C14H14B2N2O12Pt (P-1): theory against experiment

Volume: calculated: r2SCAN+D3(BJ) 9.674 Å³/atom; r2SCAN+rVV10 9.45 Å³/atom; rVV10 9.836 Å³/atom | expt.: 10.03 Å³/atom (173 K, diffraction); 9.90 Å³/atom (173 K, diffraction)